Calculated properties

Within r2SCAN meta-GGA, RbAgHfTe2S [P2_1/m] (elements: metals) (remark: another defect is cheaper) is found to have an energy of the cheapest swap of two unlike atoms of 1.73 eV. Co5Ir [R-3m] was studied in r2SCAN meta-GGA, where its largest atomic moment equals 2.03 μB, its magnetisation equals 0.00 T, its size of the spin polarisation at Fermi level equals 0.00 % and its lead of parallel spins over the best other order equals -5 meV per magnetic atom. Within r2SCAN meta-GGA, the (0001) surface of CsYSc2Te4 [R-3m] is found to have a work function of 1.7 eV. The (012) surface of ferrous nitrate [Pbca] was studied in r2SCAN+U+rVV10, where its surface energy equals 0.4 J/m². Within DFT (PBEsol), KAgIn2S4 [I-42m] is found to have a bulk modulus of 46 GPa. Within r2SCAN+rVV10, Cs2CaMgCl6 [Fm-3m] is found to have a shear modulus of 20 GPa and a Young's modulus of 50 GPa. Within r2SCAN meta-GGA, KCa2LaFe2O6(TeO3) [P2_1] is found to have a bulk modulus of 47 GPa. Sr4Be4Ge19 [I-43m] was studied in r2SCAN meta-GGA, where its shear modulus equals 48 GPa and its Young's modulus equals 117 GPa. Within r2SCAN+rVV10, Y2Th4SnSe12 [Pm] is found to have an energy of a vacancy of Se in a face of 2.51 eV. ZrNb2S6 [P6_3/mcm] was studied in r2SCAN+rVV10 (remark: the magnetic order is undecided), where its largest atomic moment equals 0.44 μB, its magnetisation equals 0.13 T, its size of the spin polarisation at Fermi level equals 98 % and its lead of parallel spins over the best other order equals 0.0 meV per magnetic atom. HfZrAu2 [P4mm] was studied in r2SCAN meta-GGA, where its magnetic moment equals 0.0 μB per atom. orthorhombic dimanganese boride was studied in r2SCAN meta-GGA, where its volume equals 9 Å³ per atom. Experiment gives Mn2B (I4/mcm) a volume of 9.29 Å³/atom (diffraction). CaTh(BO3)2 [R-3] was studied in r2SCAN meta-GGA, where its magnetic moment equals 0.0 μB per atom. The (11-20) surface of Al4RhF15 [R32] was studied in r2SCAN meta-GGA, where its length of the adsorbed CO's bond equals 1.127 Å. Within r2SCAN meta-GGA, Ag2In8Sb4As3Te3 [C2] is found to have a magnetic moment of 0.0 μB per atom. Within r2SCAN+rVV10, Fr2Sc4O7 [P21/c] is found to have a formation energy of -3.3 eV per atom.